Ba2 O6 Pb1 Zr1 in No. 225 by LDA (remark: doubtful: the cell and its end members may not have kept one structure) -> BaZrO3–BaPbO3 mixing energy (Pm-3m endmembers as reference) -22.17 meV per atom
CdO in R3m by PET-OMAD-S (machine-learned potential) (remark: without LO-TO splitting) -> ω_max(Γ) 438 cm⁻¹; vs observed: CdO (rocksalt, Fm-3m): highest zone-centre phonon = 262 cm⁻¹ (infrared measurements)
ordered Sn0.125Ge0.25Si0.625 in No. 160 by LDA (remark: doubtful: it includes the strain energy of another functional's geometry) -> formation energy 0.1 eV atom⁻¹
Zr2CS MAX phase by TASK -> theoretical electronic band gap 0.0 eV; vs observed: band gap = 0 eV (211 MAX phase, hexagonal, metallic, no gap)
Ag2 Cl6 Cs1 Y1 in No. 148 by LDA (remark: without LO-TO splitting) -> ω_max(Γ) 262 cm⁻¹
Au5 V1 in No. 10, (001) plane strained biaxially by +1.5%, remaining dimensions unchanged by HSE06 -> total magnetic moment per atom 0.0 μ_B/atom
Hg7 Se6 Te1 in No. 160, under 2 GPa by r2SCAN -> length of lattice vector a 4.357 Å, lattice constant c 74.73 Å, volumetric mass density 8.131 g/cm3, average nearest-neighbor distance ⟨d_NN⟩ 2.653 Å, shortest bond length from Hg to its first coordination sphere 2.618 Å, maximum first-shell bond length around mercury 2.801 Å
As1 Au2 S4 Sb1 in No. 1, -2% (010) biaxial strain by HSEsol -> theoretical electronic band gap 1.6 eV
CaAl2As2 in R-3m by r²SCAN-L -> formation energy -0.8 eV atom⁻¹
ordered Ga0.5Al0.5P0.5Sb0.5 in No. 24 by HSE06 -> theoretical E_g (direct) 1.117 eV
Cs2 F6 Li1 Mo1 in No. 225 by PBEsol -> volume 16 Å^3/atom
Be1 Mn3 Ta2 in No. 166 by MACE-MPA-0 (machine-learned potential) (remark: without LO-TO splitting) -> ω_max(Γ) 497 cm⁻¹
Ba4P2S in Cmce by MACE-MPA-0 (machine-learned potential) -> volume 39 Å^3/atom
ordered AgSn0.5Ge0.5As in No. 1 by MACE-MPA-0 (machine-learned potential) -> bulk modulus B_0 30 GPa
Al4NPAs2 in P-42m by HSE06 -> volume 18 Å^3/atom
Ca2 Se3 Sn1 in No. 164 by MVS (remark: doubtful) -> effective mass of electrons 0.31 m₀
ordered Zr2Se0.5S0.5 in No. 187 by r2SCAN (remark: doubtful: the average over energy may be far from the value at the Fermi level itself, and can even change the other way) -> density of states within about 0.2 eV of the Fermi energy 0.493 states/eV per atom
ordered ZrSi1.5Ge0.5C2 in No. 119 by HSE06 -> volume 14 Å^3/atom
CaTlAlS4 in Cmcm, on the lattice of CaInAlS4 by HSE06 -> theoretical E_g (direct) 1.846 eV
MgInGaTe4 in I-4 by PBEsol -> theoretical electronic band gap 1.2 eV
VO2(R), under 2.5 GPa by r2SCAN -> density of states within about 0.2 eV of the Fermi energy 0.445 states/eV per atom, DOS spin polarization near E_F 100 %, max. atomic spin moment m_s 0.954 μ_B
B2 Cr1 in No. 194 by rSCAN (remark: doubtful: it includes the strain energy of another functional's geometry) -> formation energy -0.3 eV atom⁻¹; vs observed: B2 Cr1 (hexagonal, P6/mmm): formation enthalpy = -129.8 kJ/mol, or -0.4484 eV/atom
Cl4 Cu1 Sc1 in No. 82 by r2SCAN -> mean electronic dielectric constant ε_∞ 3.410, static refractive index n(0) averaged over directions 1.847, Δn (n_e − n_o) 0.117
BaZnO2 in P3121, -1.2% uniaxial strain along [0001] by HSE06 -> theoretical E_g (direct) 4.009 eV
Ba1 Pd2 Zn1 in No. 166 by SevenNet-l3i5 (machine-learned potential) -> isotropic shear modulus μ (Hill approximation) 17.65 GPa, Hill-averaged Young's modulus 46.97 GPa, second-order elastic constant C11 83.33 GPa, second-order elastic constant C12 30.47 GPa, second-order elastic constant C13 27.51 GPa, second-order elastic constant C33 78.72 GPa
Cd3PbTe4 in Pmm2 by HSE06 -> volume 38 Å^3/atom
Al3 As4 B3 Sb2 in No. 156, +0.75% (0001) biaxial strain by r2SCAN (remark: without LO-TO splitting) -> ω_max(Γ) 617 cm⁻¹
Ga5 Nb2 Zn1 in No. 65 by r2SCAN -> theoretical electronic band gap 0.0 eV
Al2 Co1 Y1 in No. 63, +1.5% uniaxial strain parallel to [100] by PBEsol -> volume 17 Å^3/atom
cubic BaMoO3, (001) plane strained biaxially by +3.6%, remaining dimensions unchanged by PET-MAD-S 1.6 (machine-learned potential) -> lowest ω_opt(Γ) (< 0 if imaginary) 120.7 cm⁻¹
C4 Si1 Ta1 Ti2 in No. 156 by r2SCAN -> formation energy -0.2 eV atom⁻¹
Hf1 Mg1 Ni4 in No. 216 by vdW-DF-C09 -> formation energy -0.4 eV atom⁻¹